[GGA-PBEsol] GaNb2 (I4/mmm): Debye temperature (elastic) = 375.6 K
[r²SCAN] Ir2Si2Y (P4/nmm), -1.2% uniaxial strain along [001]: lattice constant a = 4.129 Å, c = 9.708 Å, volumetric mass density = 10.62 g/cm3, ⟨d_NN⟩ = 2.531 Å, minimum distance from Si to its nearest neighbors = 2.345 Å, maximum distance from Si to its first-shell neighbors = 2.422 Å [experiment: unstrained Ir2Si2Y (P4/nmm): a = 4.072, c = 9.72 Å (293 K, diffraction)]
[r²SCAN] Co8Cr (I4/mmm), +1.6% uniaxial strain along [100] (remark: doubtful): theoretical band gap = 0.0 eV
[r²SCAN] BiGeSbSe4 (Pm), Pm order with 56% unlike pairs (remark: doubtful: it includes the strain energy of another functional's geometry): formation energy from the elements = -0.3 eV/atom
[DD-RSH-CAM+SOC] CuS3SnY (P21/m): theoretical band gap = 2.2 eV
[r²SCAN+rVV10] Sn2W (Fddd), on the lattice of CrSn2: N(E) within ~0.4 eV of E_F = 0.370 states/eV per atom
[HSE12s] VSiC2 (P3m1), -0.5% uniaxial strain along [11-20]: N(E) within ~0.4 eV of E_F = 0.213 states/eV per atom
[r²SCAN] In3Ga2BSb6 (P3m1), -2% biaxial strain in the (11-20) plane: lattice constant a = 4.347 Å, c = 21.29 Å, volumetric mass density = 5.741 g/cm3, ⟨d_NN⟩ = 2.593 Å, minimum distance from In to its nearest neighbors = 2.739 Å, maximum distance from In to its first-shell neighbors = 2.785 Å
[GGA-PBEsol] BaCuF6Ni (C2): mean atomic volume = 15 A^3/atom
[HSE] Li9NO3 (Pm-3m): formation energy from the elements = -1.3 eV/atom
[TASK] C8H12O4 (P-1), at 8 GPa: harmonic mean of the directional hole effective masses = 1.908 mₑ
[GGA-PBEsol] AgCo2Mg6 (P-3m1) (remark: without LO-TO splitting): highest optical phonon frequency at Γ = 329 1/cm
[GGA-PBEsol] HfInPd2 (P4/mmm): N(E) within ~0.2 eV of E_F = 0.505 states/eV per atom, average Fermi velocity = 4.224 10⁵ m/s, G_Hill = 38.24 GPa, VRH-averaged elastic modulus E = 104.7 GPa, elastic constant C11 = 176.5 GPa, elastic constant C12 = 132.2 GPa
[PET-OMAD-S (machine-learned potential)] Ti4W5 (P-3m1), +2% biaxial strain in the (10-10) plane: mean atomic volume = 16 A^3/atom
[PET-OMat-S (machine-learned potential)] Al2C3Zr5 (R-3m): mean atomic volume = 17 A^3/atom
[LAK] AlMgPt2 (P4/mmm), +1% uniaxial strain along [001], other dimensions held: N(E) within ~0.2 eV of E_F = 0.258 states/eV per atom, average Fermi velocity = 8.082 10⁵ m/s
[HSE] Al2BaHfO6 (R32): theoretical minimum direct energy gap = 4.838 eV, harmonic mean of the directional hole effective masses = 1.000 mₑ
[SOGGA] NiPt6Ru (P4/mmm): formation energy from the elements = 0.0 eV/atom
[HSE] In3Y4BN8 (P3m1): mean atomic volume = 16 A^3/atom
[PBEsol+SOC] CoGa4Sc5 (P4/mmm), -2% biaxial strain in the (001) plane: total magnetic moment per atom = 0.1 μB per atom
[PBEsol+DMFT] CaF6InV (P312), +1% uniaxial strain along [0001]: largest long-lived d-shell local moment in the paramagnetic state = 1.965 μ_B, maximum instantaneous local moment of a d shell = 2.081 μ_B
[HSE] Ti2PBi (P63/mmc): theoretical band gap = 0.0 eV
[HSE] BeMg3S2Te2 (R3m): theoretical band gap = 2.4 eV
[GGA-PBEsol] KAgHgS2 (P1) (remark: doubtful): harmonic mean of the directional hole effective masses = 0.335 mₑ
[revTPSS] AlAs2GaN4 (I-4): N(E) within ~0.2 eV of E_F = 0.247 states/eV per atom
[r²SCAN] Ba2Lu2O5 (P4/mmm): CBM effective mass = 0.68 mₑ
[r²SCAN+D3(BJ)] Mo2S2Se4Ti (P3m1), -3% uniaxial strain along [1-100], other dimensions held: N(E) within ~0.2 eV of E_F = 0.210 states/eV per atom, strain energy E_s = 10.98 meV per atom, uniaxial stress σ (positive in tension) = -5.670 GPa
[GGA-PBEsol] AsCa4ClSe2 (I4/mmm) (remark: without LO-TO splitting): highest optical phonon frequency at Γ = 218 1/cm
[GGA-PBEsol] chromium titanium aluminum carbide (TiCr2AlC2) (P63/mmc), at 5 GPa: theoretical band gap = 0.0 eV
[r²SCAN] C2Y3 (R-3m), at 0.5 GPa: N(E) within ~0.2 eV of E_F = 0.271 states/eV per atom
[r²SCAN] Ge2STe (I-42d): volumetric mass density = 4.914 g/cm3, ⟨d_NN⟩ = 2.642 Å, lattice constant a = 7.132 Å, c = 8.103 Å, average distance from the Ge site to its 4 nearest neighbors = 2.724 Å
[GGA-PBEsol] Ir2La2Mn (C2/m): N(E) within ~0.4 eV of E_F = 0.779 states/eV per atom, maximum atom-resolved spin moment = 3.075 μ_B